{"formula": "LaNbO4", "sg": "I41/a", "case": "(101) surface, 14.6 Å film", "experiment": "bulk LaNbO4 (monoclinic fergusonite, C2/c): band gap 4.35 eV (powder, UV-vis diffuse reflectance)", "xc": "HSE12s", "theoretical direct band gap [eV]": 5.609}
{"formula": "lizardite-1T (Mg3H4Si2O9)", "case": "2D slab, 2-layer stack", "xc": "rVV10", "remark": "doubtful", "work function [eV]": 1.5}
{"formula": "magnetite (Fe3O4)", "sg": "Fd-3m", "experiment": "ordered moment 4 μB (powder, for Fe, 298 K, A (tetrahedral) site, room temperature uncertain)", "xc": "optB88-vdW", "N(E) within ~0.4 eV of E_F [states/eV per atom]": 1.113, "spin polarisation of the electronic states near the Fermi level [%]": -23.94, "largest atomic spin magnetic moment [μB]": 3.793}
{"formula": "MgSc2Ir", "sg": "P4/mmm", "case": "(110) surface, 8.8 Å film", "xc": "r2SCAN meta-GGA", "N(E) within ~0.2 eV of E_F [states/eV per atom]": 0.713}
{"formula": "SnZrScC", "sg": "P-6m2", "case": "point defect Sn_i[0], supercell size: 32 atoms", "xc": "revTPSS", "N(E) within ~0.4 eV of E_F [states/eV per atom]": 0.353}
{"formula": "AuCu3Ir4Ba8", "sg": "R3m", "xc": "optPBE-vdW", "N(E) within ~0.4 eV of E_F [states/eV per atom]": 0.685}
{"formula": "YLiI4", "sg": "P2/m", "case": "2D slab, 2-layer stack", "xc": "mTASK", "theoretical direct band gap [eV]": 3.990}
{"formula": "BaNi2Si", "sg": "R-3m", "xc": "HSE06 hybrid DFT", "N(E) within ~0.2 eV of E_F [states/eV per atom]": 0.559, "average band velocity magnitude at E_F [10⁵ m/s]": 5.391}
{"formula": "SnPb4S5", "sg": "C2/m", "case": "(110) surface, d_slab = 7.8 Å", "xc": "HSE06 hybrid DFT", "CBM depth below vacuum [eV]": 3.4}
{"formula": "AuYO2", "sg": "P63/mmc", "case": "(10-10) surface, d_slab = 6.1 Å", "xc": "HSE06@PBE", "theoretical electronic band gap [eV]": 3.8}
{"formula": "MgSnN2", "sg": "I-42d", "case": "(110) surface, 8.5 Å film", "xc": "DFT-LDA", "remark": "doubtful: it includes the strain energy of another functional's geometry", "specific surface energy [J/m2]": 1.9}
{"formula": "Sr4MgIn3", "sg": "R-3m", "xc": "DFT (PBEsol)", "N(E) within ~0.4 eV of E_F [states/eV per atom]": 0.627}